crystal	space group	system	expt.	method	remark	result
Rb2Cs2PCl	R-3m	-	-	PBE+D3(BJ)	-	C44 4.98 GPa; VRH Poisson's ratio 0.291; longitudinal wave velocity of the polycrystalline aggregate 2.319 km/s; transverse elastic wave velocity in the polycrystal 1.260 km/s; Debye temperature from elastic constants 117.3 K
BaCaRu2O6	Imm2	-	-	LDA	-	electronic DOS in a window of about ±0.2 eV centered on the Fermi energy 0.767 states/eV per atom; spin polarization P close to the Fermi level 1.50 %; largest single-site spin moment (m_max) 0.882 μB
high quartz (SiO2)	-	-	-	GGA-PBEsol	doubtful	orientationally averaged effective hole mass (harmonic average) 2.957 m_e
MoRu	P-6m2	+0.8% (0001) biaxial strain	-	GGA-PBE	-	volume per atom 14.9 Å^3/atom
Mn2Fe3	Fmmm	-	-	GGA-PBEsol	-	heat of formation 0.07 eV/atom
CaCl2-type VO2	Pnnm	-	-	LAK	doubtful: it includes the strain energy of another functional's geometry	structural energy difference relative to the Pnma form -30.79 meV/atom
wurtzite-derived ZnSiN2	-	-3% uniaxial deformation along [001], cell otherwise fixed	-	HSE	-	calculated direct gap E_g,dir 5.389 eV
W2CuAl5	P4/mmm	under uniaxial strain of +1.6% in the [100] direction	-	r²SCAN	-	volume per atom 14.5 Å^3/atom
FeCo	Pm-3m	on the lattice of BeCo	unstrained Fe0.5Co0.5 (alloy): ordered moment = 2.9 μB (for Fe, neutron diffraction)	GGA-PBEsol	-	electronic DOS in a window of about ±0.2 eV centered on the Fermi energy 1.327 states/eV per atom; average band velocity magnitude at E_F 3.187 10⁵ m/s; spin polarization P close to the Fermi level -22.46 %; largest single-site spin moment (m_max) 2.105 μB
LaPt3B	Pm-3m	at p = 4 GPa	-	GGA-PBE	-	cell parameter a 4.393 Å; ρ 14.40 g/cm3; nearest-neighbor distance averaged over all atoms 2.378 Å; average nearest-neighbor distance at the 2-coordinate Pt site 2.196 Å
BaTiSe3	Pm	keeping the BaTiS3 lattice	-	GGA-PBE	-	nearest-neighbor distance averaged over all atoms 2.564 Å; Se-site bond distance averaged over the first neighbor shell 2.390 Å
LaGaO3	Imma	-	LaGaO3 (Pnma): band gap = 4.4 eV	HSE	-	calculated bandgap 4.93 eV
B2NP	P-6m2	at p = 4 GPa	-	PBE+D3(BJ)	-	volume per atom 11.8 Å^3/atom
NiCr2S4	Fd-3m	-	-	PET-OMat-S (machine-learned potential)	without LO-TO splitting	highest Γ-point phonon frequency 365 1/cm
Ba2TiRuO6	C2/m	keeping the Ba2PbRuO6 lattice	-	GGA-PBE	-	magnetization M 0.20 μB per atom
NiO	-	sheet, on the lattice of SnO	-	GGA-PBEsol	-	electron work function 5.01 eV
Zn2HfSiO6	P21/c	-	-	SevenNet-0 (machine-learned potential)	-	heat of formation -2.33 eV/atom
InGa3Al2As6	P3m1	+1% biaxial strain in the (11-20) plane	-	r²SCAN	-	volume per atom 24.0 Å^3/atom
NiSb	Fm-3m	-	NiSb (P63/mmc): volume = 17.28 Å³/atom (diffraction)	LDA	-	volume per atom 17.0 Å^3/atom
ScInAl2O6	R3	-	-	MACE-MPA-0 (machine-learned potential)	-	C44 92.43 GPa; VRH Poisson's ratio 0.261; longitudinal wave velocity of the polycrystalline aggregate 7.735 km/s; transverse elastic wave velocity in the polycrystal 4.401 km/s; Debye temperature from elastic constants 669.5 K
AgMnP	P-62m	-	-	GGA-PBE	doubtful: it includes the strain energy of another functional's geometry	heat of formation 0.18 eV/atom
ZrVO4	Pmc21	in the ferromagnetic phase	-	GGA-PBEsol	-	electronic DOS in a window of about ±0.4 eV centered on the Fermi energy 0.230 states/eV per atom; spin polarization P close to the Fermi level 76.07 %
Ga2Ta3	P4/mbm	-	-	LDA	-	calculated bandgap 0.00 eV
beta-K2CO3	C2/c	+1.5% uniaxial deformation along [010], cell otherwise fixed	-	HSE06@PBE	-	calculated direct gap E_g,dir 5.822 eV
TaWS4	-	sheet	-	r²SCAN	-	electron work function 5.97 eV
NbTi	Pm-3m	-	-	GGA-PBE	-	electronic DOS in a window of about ±0.2 eV centered on the Fermi energy 1.955 states/eV per atom; average band velocity magnitude at E_F 3.924 10⁵ m/s
PtSSe	-	free-standing 2D crystal, biaxial in-plane strain ε = -1.5%	-	GGA-PBEsol	-	total energy per atom referenced to zero strain 5.705 meV/atom; average in-plane stress (tensile positive) -1.605 N/m
Si2CN4	Aea2	-	-	MACE-MPA-0+D3(BJ) (machine-learned potential)	-	volume per atom 13.4 Å^3/atom
Ag2SnF6	P-31m	-	-	GGA-PBE	without LO-TO splitting	highest Γ-point phonon frequency 510 1/cm
Mn2TlP3	P-6m2	at p = 9 GPa	-	GGA-PBEsol	-	ρ 7.891 g/cm3; nearest-neighbor distance averaged over all atoms 2.382 Å; average nearest-neighbor distance at the 8-coordinate Tl site 3.036 Å
Na2Ti2Sb2O	I4/mmm	+1.2% (001) biaxial strain	-	MACE-MPA-0 (machine-learned potential)	-	total energy per atom referenced to zero strain 2.620 meV/atom; mean in-plane normal stress in the tension-positive convention 1.657 GPa
MnFePt2Ni4	Pmm2	-	-	PET-OMat-S (machine-learned potential)	without LO-TO splitting	highest Γ-point phonon frequency 260 1/cm